DFT results

Formula	Symmetry	System	experiment	Functional	Result
tetragonal GeHfO8Zr2	P-42m, No. 111	-	-	SevenNet-l3i5 (machine-learned potential)	ΔEf -2.97 eV/atom
NaLiSO	P3m1	at 10 GPa	-	PBEsol+D3(BJ)	volume 12.9 Å^3/atom
B2 CoGa	-	-3% biaxial strain in the (001) plane	unstrained CoGa (Pm-3m): volume 11.98 Å³/atom (diffraction)	PET-MAD-S 1.6 (machine-learned potential)	volume 11.3 Å^3/atom
tetragonal O6Sn2TiZr	P4mm, No. 99	-	-	MACE-MPA-0 (machine-learned potential)	volume 15.1 Å^3/atom